DFT results

Compound, Space group, System, Method, Remark, Result, measured
SnPt2Se6, P-3m1, on the lattice of SnPt2S6, PBE+D3(BJ), -, density of states within about 0.2 eV of the Fermi energy 0.259 states/eV per atom, -
TaMoN, P4/nmm, -0.75% biaxial strain in the (110) plane, DFT-r2SCAN, -, density of states within about 0.2 eV of the Fermi energy 0.249 states/eV per atom; strain energy E_s 3.209 meV/atom; average of the two in-plane principal stresses (tension taken as positive) -5.328 GPa, -
Hg2PF, R3m, -, RPBE, -, density of states within about 0.2 eV of the Fermi energy 0.209 states/eV per atom; Fermi velocity averaged over the Fermi surface 5.298 10⁵ m/s, -
MoSbF, P-6m2, on the lattice of MoAsF, PBE+D3(BJ), -, density of states within about 0.2 eV of the Fermi energy 0.750 states/eV per atom; spin polarisation near the Fermi level 30.49 %; maximum local spin moment 0.685 Bohr magnetons, -
Al2NP, P-3m1, -, DFT-r2SCAN, -, density of states within about 0.2 eV of the Fermi energy 0.197 states/eV per atom, -
Na4RuPtSb4, C2/m, +0.75% uniaxial strain along [010], DFT-PBE, -, density of states within about 0.2 eV of the Fermi energy 0.403 states/eV per atom; strain energy E_s 0.148 meV/atom; stress along the uniaxial loading direction (positive for tension) 0.372 GPa, -
TaReS3Se, P3m1, -, PBE+D3(BJ), -, density of states within about 0.2 eV of the Fermi energy 0.731 states/eV per atom, -
A15 Zr3Au, -, "+2% biaxial strain in the (110) plane, other dimensions held", DFT-r2SCAN, -, density of states within about 0.2 eV of the Fermi energy 0.975 states/eV per atom, -
Pt2Pd2GeSi3, Pm, -3.6% uniaxial strain along [100], DFT (LDA), -, density of states within about 0.2 eV of the Fermi energy 0.282 states/eV per atom, -
Zn6InBi, R-3m, -, DFT (LDA), -, density of states within about 0.2 eV of the Fermi energy 0.368 states/eV per atom, -
Ag2CuSn, P3m1, at 2.5 GPa, r2SCAN+rVV10, -, density of states within about 0.2 eV of the Fermi energy 0.331 states/eV per atom, -
ZrNbTi2Si4, Pmm2, -, revTPSS, -, density of states within about 0.2 eV of the Fermi energy 0.590 states/eV per atom, -
L12 Ni3Ge, Pm-3m, on the lattice of Ni3Mn, DFT-PBE, doubtful, density of states within about 0.2 eV of the Fermi energy 0.471 states/eV per atom, -
MoNi, R-3m, -, WC, -, density of states within about 0.2 eV of the Fermi energy 1.209 states/eV per atom; Fermi velocity averaged over the Fermi surface 4.201 10⁵ m/s, -
Cr2Se3, R-3, +0.75% uniaxial strain along [0001], DFT-PBEsol, -, density of states within about 0.2 eV of the Fermi energy 0.138 states/eV per atom; maximum local spin moment 2.537 Bohr magnetons; strain energy E_s 0.194 meV/atom; stress along the uniaxial loading direction (positive for tension) 0.493 GPa, "unstrained Cr2Se3 (R-3): ordered moment 2.6 μB (for Cr, 6.5 K, quoted from the magnetic structure study of Adachi et al.)"
Ca2TiMoO6, I4/m, -, rSCAN, -, density of states within about 0.2 eV of the Fermi energy 0.321 states/eV per atom; spin polarisation near the Fermi level 79.38 %, -